DFT results

* TlInTe5 (I-4), I-4 order with 33% unlike pairs: PW91 (remark: doubtful: it includes the strain energy of another functional's geometry) formation energy from the elements -0.11 eV/atom
* HfWN<sub>2</sub> (P-6m2): PET-OMat-S (machine-learned potential) formation energy from the elements -0.93 eV/atom
* titanium dioxide (P4<sub>2</sub>/nmc): GGA-PBE (remark: doubtful: it includes the strain energy of another functional's geometry) formation energy from the elements -2.88 eV/atom; vs observed: TiO2 (phase not stated): formation enthalpy -939.7 kJ/mol (298.15 K)
* TaNbSe<sub>5</sub> (Pmm2): GGA-PBE (remark: doubtful: it relaxed to a cell whose proportions differ from the given one's by over 8%) formation energy from the elements -0.48 eV/atom
* Zn2SeTe (P3m1): GGA-PBEsol (remark: doubtful: it includes the strain energy of another functional's geometry) formation energy from the elements -0.49 eV/atom
* Nb2IrCo (P4/mmm): r²SCAN (remark: doubtful: it includes the strain energy of another functional's geometry) formation energy from the elements -0.26 eV/atom
* ordered Sc<sub>0.5</sub>Ga<sub>0.5</sub>N (I4<sub>1</sub>/amd): GGA-PBE formation energy from the elements -0.97 eV/atom
* Mg<sub>2</sub>BVO<sub>6</sub> (R3): GGA-PBEsol formation energy from the elements -2.55 eV/atom
* CdCu<sub>2</sub> (I4/mmm): r²SCAN formation energy from the elements 0.06 eV/atom; vs observed: CdCu2 (MgZn2 type (C14), P63/mmc): formation enthalpy -6.4 kJ/mol (298 K)
* PbCd<sub>4</sub>SeTe<sub>4</sub> (R3m): DFT-LDA formation energy from the elements -0.31 eV/atom
* B2 IrAl (Pm-3m): GGA-PBEsol formation energy from the elements -0.94 eV/atom; vs observed: formation enthalpy -185.5 kJ/mol (powder, direct synthesis calorimetry)
* In4Sb2AsP (P-42m): DFT-LDA (remark: doubtful: it includes the strain energy of another functional's geometry) formation energy from the elements -0.09 eV/atom
* Al<sub>2</sub>SiO<sub>5</sub> (Cmcm): GGA-PBEsol formation energy from the elements -2.95 eV/atom; vs observed: Al2SiO5 (sillimanite, Pnma): formation enthalpy -2587.8 kJ/mol, or -3.3526 eV/atom (298 K)
* ordered Ba<sub>0.5</sub>Sr<sub>0.5</sub>HfO<sub>3</sub> (Cmmm): GGA-PBE formation energy from the elements -3.31 eV/atom
* Pt<sub>4</sub>Mn<sub>3</sub>Al (Im-3m): MACE-MPA-0 (machine-learned potential) (remark: not the ground state) formation energy from the elements -0.55 eV/atom
* Sn<sub>6</sub>C<sub>5</sub>Ge (P3m1): rev-vdW-DF2 formation energy from the elements 0.76 eV/atom
* Zr<sub>3</sub>AlN (Pm-3m): GGA-PBEsol formation energy from the elements -0.99 eV/atom
* ScVFe4 (P-3m1): GGA-PBE formation energy from the elements -0.14 eV/atom
* ordered HgSe<sub>0.4</sub>Te<sub>0.6</sub> (Cm): SevenNet-0 (machine-learned potential) formation energy from the elements -0.19 eV/atom
* ordered W<sub>0.5</sub>Mo<sub>0.5</sub>S<sub>2</sub> (Pm): DFT-LDA (remark: doubtful: it includes the strain energy of another functional's geometry) formation energy from the elements -1.06 eV/atom
* Sc3GaO6 (R3): r²SCAN (remark: doubtful: it includes the strain energy of another functional's geometry) formation energy from the elements -3.39 eV/atom
* InFeO3 (Pm-3m): GGA-PBEsol formation energy from the elements -1.11 eV/atom
* Mn<sub>2</sub>AsCl (P3m1): AM05 (remark: not the ground state; doubtful: it includes the strain energy of another functional's geometry) formation energy from the elements 0.17 eV/atom
* HfZrIr<sub>6</sub>B (P4mm): vdW-DF-cx (remark: doubtful: it includes the strain energy of another functional's geometry) formation energy from the elements -0.77 eV/atom